Computed values

1. Cd$_{3}$Hg$_{4}$SSe$_{6}$ (space group #8): Stillinger-Weber (force field) lowest optical phonon frequency at Γ (imaginary shown as negative) 45.65 cm^-1
2. ordered GeS$_{1.5}$Se$_{0.5}$ (space group #8): rVV10 hole effective mass (harmonic mean over directions) 1.544 m₀
3. WMo$_{2}$S$_{2}$Se$_{4}$ (space group #8): rev-vdW-DF2 calculated band gap 0.90 eV
4. Ta$_{2}$CrFeRu$_{2}$ (space group #12), uniaxial [100] strain of +4.5%: GGA-PBEsol magnetization M 0.17 μB per atom
5. Nb$_{5}$Cu (space group #123): DFT-LDA average DOS within approximately ±0.2 eV of the Fermi level 1.009 states/eV per atom
6. Bi2Mo2O7 (space group Fd-3m): GGA-PBEsol magnetization M 0.36 μB per atom
7. KHg$_{4}$Bi$_{3}$ (space group #123), -3% (001) biaxial strain: r²SCAN unit cell dimension a 5.567 Å, cell length c 8.357 Å, density 9.414 g/cc, mean nearest-neighbour distance 3.126 Å, minimum distance from Hg to its nearest neighbors 2.999 Å, distance from Hg to its farthest first-shell neighbor 3.185 Å
8. NiAs-type MgS (space group #194): HISS calculated min. direct gap 5.438 eV
9. HoNi3B2 (space group P6/mmm): MACE-MPA-0 (machine-learned potential) (remark: not the ground state) enthalpy of formation -0.50 eV/atom
10. CuAu-type CuInS$_{2}$, +1.6% (001) biaxial strain: DFT-LDA E$_{strained}$ − E$_{unstrained}$ 2.589 meV per atom, avg. in-plane stress (+ = tension) 1.298 GPa
11. YRu2Cd3 (space group P6/mmm): HSE enthalpy of formation 0.14 eV/atom
12. HgTe (space group #194), at a pressure of 1 GPa: r²SCAN (remark: doubtful: it relaxed to a cell whose proportions differ from the given one's by over 8%) volume per atom 35.0 Å^3/atom [expt.: HgTe (F-43m) at ambient pressure: volume 33.85 Å³/atom (diffraction)]